Computed values

1. Heusler Co2VGa: PBE+D3 formation energy from the elements -0.34 eV atom⁻¹ [experiment: formation enthalpy = -113.6 kJ/mol, or -0.2943 eV/atom (powder, 298 K, high-temperature direct synthesis calorimetry)]